- cubic CsPbI3 (Pm-3m, #221), at a pressure of 2 GPa: MACE-MPA-0 (machine-learned potential) V/N 48 Å3/atom; vs measured: CsPbI3 (Pnma) at ambient pressure: volume 44.39 Å³/atom (293 K, diffraction)
- monoclinic Cu2SnS3 (Cc, #9), (100) plane strained biaxially by -1.6%: GGA-PBEsol V/N 19 Å3/atom; vs measured: unstrained Cu2SnS3 (Cc): volume 20.11 Å³/atom (diffraction)
- tetragonal ThSbTe (P4/nmm, #129): AM05 V/N 29 Å3/atom
- β-FeB (Pnma), +1.2% biaxial strain in the (001) plane: GGA-PBE V/N 8 Å3/atom; vs measured: unstrained FeB (Pnma): volume 8.23 Å³/atom (300 K, diffraction)
- orthorhombic In4PBiSb2 (Pmm2, #25): GGA-PBEsol V/N 33 Å3/atom
- orthorhombic Al3NP2 (C222, #21), -2% uniaxial deformation along [100]: GGA-PBEsol V/N 16 Å3/atom
- tetragonal Ba2O3 (I4_1md, #109): r²SCAN V/N 19 Å3/atom
- hexagonal Zr9Mo4Ni (P6_3/mmc, #194): GGA-PBE V/N 20 Å3/atom